Calculated properties

DFT (r2SCAN) gives AuCo₄Ti (space group No. 216) (remark: doubtful) a D(E) averaged from about 0.4 eV below to about 0.4 eV above E_F of 0.974 states/eV per atom, a spin polarisation near the Fermi level of -52.09 % and a maximum spin magnetic moment on a single atom of 1.853 μ_B. PET-OMat-S (machine-learned potential) predicts that rock-salt zinc monoxide (space group No. 225) has a cell volume per atom of 10.2 Å^3/atom. As measured, ZnO (P63mc) has a volume of 11.90 Å³/atom (293 K, diffraction). DFT (r2SCAN) predicts that AlKSbH (space group No. 160) (under biaxial strain of +1% in the (0001) plane) has a lowest q = 0 optical phonon frequency ν_opt (minus sign if imaginary) of 83.40 1/cm, a ⟨ε_∞⟩ of 6.120, a long-wavelength refractive index n_∞ averaged over polarisation directions of 2.474 and a birefringence n_∥ − n_⊥ relative to the optic axis of -0.650. PET-OMat-S (machine-learned potential) gives Ta5Mo3 (space group Pmm2) a lowest q = 0 optical phonon frequency ν_opt (minus sign if imaginary) of 100.4 1/cm.